In experiments on unstrained AlN (2H, P63mc), the density is 3.26 g/cm³. In experiments on unstrained AlN (zincblende, F-43m), a = 4.38 Å (298 K). r2SCAN meta-GGA predicts that zinc-blende AlN ([111] axis strained uniaxially by -0.5%) has a cell parameter a of 4.362 angstrom, a volumetric mass density of 3.280 g/cm^3, an avg. NN distance r_NN of 1.885 angstrom, a minimum first-shell distance around Al of 1.885 angstrom, a longest Al–neighbour distance in the first coordination sphere of 1.890 angstrom and an average transverse strain of 0.073 %. vdW-DF-cx predicts that Au3Zn (P4/mmm, #123) has a formation enthalpy of -0.12 eV atom⁻¹. r2SCAN meta-GGA predicts that LaO4Sr (Cm, #8) has a min. optical phonon freq. at Γ (imag. as negative) of 98.36 1/cm. In experiments on unstrained InP (zinc blende, F-43m), the highest zone-centre phonon is 305 cm⁻¹ (single crystal, 300 K, Raman scattering). GFN1-xTB (tight binding) predicts that wurtzite InP (P63mc, #186) (+1.5% [11-20]/[0001] shear strain) (remark: without LO-TO splitting) has an ω_max(Γ) of 336 1/cm.